First-principles data

[PW91] TaNbAsP (Imm2, #44), under uniaxial strain of +2% in the [100] direction, other dimensions fixed: average vF = 3.127 10⁵ m/s
[WC] δ-TiH2 (Fm-3m): average vF = 1.946 10⁵ m/s
[rSCAN] PbSnP2 (P-6m2, #187): average vF = 7.410 10⁵ m/s
[BLYP] Ag3Zn (Pm-3m): average vF = 11.16 10⁵ m/s
[optB88-vdW] TaVC2 (P-6m2, #187) (remark: doubtful): average vF = 3.549 10⁵ m/s
[DFT-PBEsol] TaNbN2 (P4/mmm): average vF = 8.515 10⁵ m/s
[DFT-PBEsol] LaHg2 (P6/mmm) (remark: doubtful): average vF = 5.650 10⁵ m/s
[DFT-PBEsol] Ru (P63/mmc): average vF = 5.230 10⁵ m/s
[DFT-PBEsol] Ti2Ag (I4/mmm, #139), lattice parameters set to Zr2Ag values: average vF = 3.108 10⁵ m/s, direction-averaged Drude plasma frequency = 3.146 eV, ħω_p,ab = 2.972 eV, intraband plasma energy for polarisation parallel to the c axis = 3.468 eV, orientationally averaged ρλ figure of merit = 18.41 10⁻¹⁶ Ω m², basal-plane ρλ = 20.85 10⁻¹⁶ Ω m²
[WC] FeCo2Si (Fm-3m): average vF = 3.380 10⁵ m/s, largest local spin magnetic moment μ_spin = 2.938 Bohr magnetons [experiment: ordered moment 2.6 μB (L2_1 full Heusler, for Fe, 300 K, XMCD at L2)]
[DFT-PBE] AgGaSe2 (silver gallium selenide) (P3m1, #156), lattice parameters set to AgInSe2 values (remark: doubtful): average vF = 2.302 10⁵ m/s
[DFT-PBEsol] Ir3In (Pm-3m) (remark: doubtful): average vF = 3.285 10⁵ m/s